First-principles data

Formula & Space group & System & Functional & Remark & Mean electron mass [m_e] & measured \\
\hline
scandium fluoride (ScF3) & Pm-3m, No. 221 & - & PBE & doubtful & 1.67 & - \\
B3 beryllium telluride & - & - & PBE+SOC & - & 0.36 & - \\
calcium hexafluorosilicate (CaSiF6) & Fm-3m, No. 225 & - & vdW-DF-C09 & - & 0.57 & - \\
oldhamite (calcium sulfide) & - & at 2 GPa & PBEsol & - & 0.39 & - \\
BaCu2Se2 & I4/mmm, No. 139 & -1% biaxial strain in the (001) plane & PBEsol & doubtful: the gap is so narrow that the bands may be inverted & 0.13 & - \\
rock salt strontium sulfide & - & +2.4% uniaxial strain along [111], other dimensions held & PBEsol & - & 0.40 & - \\
wurtzite magnesium selenide & P6_3mc, No. 186 & - & GLLB-SC & - & 0.24 & - \\
β-cristobalite silica & I-42d, No. 122 & - & LDA & - & 0.55 & SiO2 (amorphous): electron mass 0.5 m_e (film, tunnelling effective mass, thermally grown thin oxide, Fowler-Nordheim tunnelling) \\
wurtzite zinc sulfide & - & - & vdW-DF-cx & - & 0.17 & electron mass 0.28 m_e (experimental value quoted from Madelung's 1992 compilation) \\
Cd2SSe & P-4m2, No. 115 & -2.4% biaxial strain in the (001) plane, other dimensions held & WC & - & 0.08 & - \\
Mg3O4Zn & Pm-3m, No. 221 & - & r2SCAN & - & 0.30 & - \\
antifluorite sodium telluride & - & - & PBEsol+SOC & - & 0.20 & - \\
AlHSiSr & P3m1, No. 156 & - & PBEsol & - & 0.24 & - \\
antifluorite Rb2S & Fm-3m & - & PBEsol & - & 0.34 & - \\
HgSSe2Zn2 & I-4m2, No. 119 & - & PBEsol & - & 0.05 & - \\
AsB4N3 & P-43m, No. 215 & - & PBEsol & - & 0.31 & - \\
Li2O & Fm-3m & - & PBEsol+SOC & - & 0.51 & - \\
rhombohedral perovskite potassium niobate & - & at 4 GPa & PBEsol & - & 0.55 & - \\
cubic lithium antimonide & - & +1.6% biaxial strain in the (001) plane, other dimensions held & MS2 & - & 0.36 & - \\
wurtzite ZnO & P63mc & +1.2% biaxial strain in the (0001) plane & PBEsol & - & 0.13 & unstrained ZnO (hexagonal (C6v), P63mc): electron mass 0.28 m_e (single crystal) \\
YGaN2 & P-4m2 & - & PBEsol & - & 0.22 & - \\
CdMgSe2 & R-3m, No. 166 & - & GLLB-SC & - & 0.26 & - \\
AsCNaO & R3m, No. 160 & - & r2SCAN & - & 0.67 & - \\
zinc blende aluminum arsenide & - & -0.8% biaxial strain in the (110) plane & PBEsol & doubtful: the result may have an error that comes from the set-up or the analysis & 0.32 & unstrained AlAs (F-43m): electron mass 0.71 m_e (low temperature) \\